monoclinic SnTi2PbSrO8 [Cm]
functional: hybrid DFT (HSE06)
E_f: -2.52 eV atom⁻¹

tetragonal Ga2AgW [P4/mmm]
functional: SCAN
E_f: 0.24 eV atom⁻¹

tetragonal Zn2RhCoHf8 [I4/mmm]
functional: optB88-vdW
remark: doubtful: it includes the strain energy of another functional's geometry
E_f: -0.33 eV atom⁻¹

NbNi4 [I4/m]
functional: DFT (PBEsol)
E_f: -0.23 eV atom⁻¹

monoclinic GaNi4Nb [C2/m]
functional: DFT (r2SCAN)
E_f: -0.25 eV atom⁻¹

hexagonal Zn3Au [P63/mmc]
functional: r2SCAN+SOC
E_f: -0.17 eV atom⁻¹
lab value: Zn3Au (Pm-3n): formation enthalpy = -93.8 kJ/mol (298 K)

cubic HfCaF6 [Fm-3m]
functional: DFT-LDA
E_f: -4.05 eV atom⁻¹

tetragonal AlInZrY [P4mm]
functional: DFT-LDA
E_f: -0.39 eV atom⁻¹

rhombohedral NbAu3SeTe3 [R3m]
functional: DFT (r2SCAN)
E_f: -0.33 eV atom⁻¹

hexagonal AlTi3 [P63/mmc]
functional: DFT (PBEsol)
E_f: -0.29 eV atom⁻¹
lab value: formation enthalpy = -100 kJ/mol

tetragonal HgMgLi2Sb2 [P-4m2]
functional: DFT-LDA
E_f: -0.45 eV atom⁻¹

NaBaTa2O6 [P4/mmm]
functional: BEEF-vdW
E_f: -2.82 eV atom⁻¹

tetragonal V2Ta2Si4SbP3 [I4mm]
functional: DFT (PBEsol)
E_f: -0.51 eV atom⁻¹

monoclinic Ag2CaSiSTe3 [Cm]
functional: r2SCAN+rVV10
E_f: -0.60 eV atom⁻¹

rhombohedral Pb3Sn2S3Se2 [R-3m]
functional: r2SCAN+SOC
E_f: -0.50 eV atom⁻¹

ScCu3Al2O6 [P-3m1]
functional: SCAN
remark: doubtful: it includes the strain energy of another functional's geometry
E_f: -2.39 eV atom⁻¹

trigonal ThNa2Br6 [P-31m]
functional: SCAN
remark: doubtful: it includes the strain energy of another functional's geometry
E_f: -2.01 eV atom⁻¹

rhombohedral Fe2LiIO6 [R3]
functional: WC
remark: doubtful: it includes the strain energy of another functional's geometry
E_f: -1.06 eV atom⁻¹

monoclinic NbLaSr2O6 [C2/m]
functional: GAM
remark: doubtful: it includes the strain energy of another functional's geometry
E_f: -2.63 eV atom⁻¹

CdHg3S3Se [R3m]
functional: WC
remark: doubtful: it includes the strain energy of another functional's geometry
E_f: -0.27 eV atom⁻¹

tetragonal Mo3TaW2 [P4mm]
functional: hybrid DFT (HSE06)
E_f: -0.09 eV atom⁻¹

orthorhombic In4Cu2SbPS4 [C222]
functional: revTPSS
remark: doubtful: it includes the strain energy of another functional's geometry
E_f: -0.24 eV atom⁻¹

rhombohedral GaAl2Lu2N5 [R-3m]
functional: DFT (PBEsol)
E_f: -1.18 eV atom⁻¹

Mg4SeTe3 [Cmmm]
functional: DFT (PBEsol)
E_f: -0.91 eV atom⁻¹